According to the study of a defect (r²SCAN+rVV10, against HSE06's band edges), hydrogen in an interstitial position in trigonal Br$_{3}$Cu$_{3}$I$_{3}$Tm in P$\bar{3}$1m, No. 162 has a defect's formation energy in mid-gap, under the growth that favours it of 1.20 eV and a formation energy of interstitial H⁺ at the valence-band top of 1.35 eV.

According to r²SCAN+rVV10, monoclinic InLiS$_{3}$SeZn$_{2}$ in P2/m, No. 10 has a bulk modulus of 40 GPa.

At the DD-RSH-CAM with spin-orbit coupling level, rhombohedral Cs$_{4}$NbS$_{3}$Sb in R3m, No. 160 shows a calculated band gap of 2.6 eV.

At the G0W0 with spin-orbit coupling level, Mg9Zn2As4Te5 in R-3m shows a calculated band gap of 1.6 eV.

At the r²SCANh level, triclinic Ba$_{7}$CuNb$_{16}$O$_{48}$ in P1, No. 1 (remark: the magnetic order is undecided) shows a largest atomic moment of 0.67 μB and a magnetisation of 0.01 T.

According to HSE06 hybrid DFT, monoclinic GaLa$_{2}$O$_{6}$Sc in P2$_{1}$/c, No. 14 has a calculated least direct gap of 5.92 eV and a calculated band gap with spin-orbit coupling of 5.91 eV.

According to r2SCAN meta-GGA, the cubic Pt$_{8}$Ru$_{8}$Sc$_{15}$Si (331) surface in F$\bar{4}$3m, No. 216 has a surface energy of 2.0 J/m².

According to HSE06 hybrid DFT, BaAg2GeS4 in I-42m has a calculated band gap of 1.7 eV. In experiments on it, the band gap is 2.12 eV (tetragonal).

At the the study of doping limits (r²SCAN, against HSE06's band edges) level, triclinic Ag$_{2}$AsO$_{6}$V in P$\bar{1}$, No. 2 shows a n-type doping limit below the conduction-band bottom of 0.87 eV and a p-type doping limit above the valence-band top of 1.17 eV.

According to r2SCAN meta-GGA, orthorhombic Ge$_{3}$Zr in Cmcm, No. 63 has a formation energy of -0.4 eV per atom.

According to DFT (PBEsol), trigonal BeLi$_{18}$P$_{3}$Zn$_{5}$ in P31m, No. 157 has a volume of 13 Å³ per atom.

According to r²SCAN+rVV10, hexagonal Al$_{2}$Co$_{2}$Te$_{5}$ in P6$_{3}$/mmc, No. 194 has a formation energy of -0.3 eV per atom.

According to r2SCAN meta-GGA, monoclinic Ca$_{4}$Cu$_{3}$Ga in Pm, No. 6 has a volume of 27 Å³ per atom.

According to r2SCAN meta-GGA, monoclinic As$_{2}$Ir in P2/c, No. 13 has a density of 10.68 g/cm³, an energy above competing phases of 23 meV/atom and a cohesive energy of 4.81 eV/atom. Measurements on As2Ir (P21/c) find a density of 10.86 g/cm³ (300 K).

According to an estimate of Ce³⁺'s light (r²SCAN+U ΔSCF and a learned potential's force constants), orthorhombic Cl$_{4}$GdLa$_{3}$O$_{4}$ in Pmm2, No. 25 has an estimated Stokes shift of Ce³⁺ of 0.67 eV and an estimated width of each of Ce³⁺'s two emission bands at 300 K of 324 meV.

At the r2SCAN meta-GGA level, the monoclinic ClLaMoO$_{4}$ (100) surface in Pc, No. 7 (on: cation) shows an adsorption energy of NH3 on a metal or metalloid ion of -1.13 eV.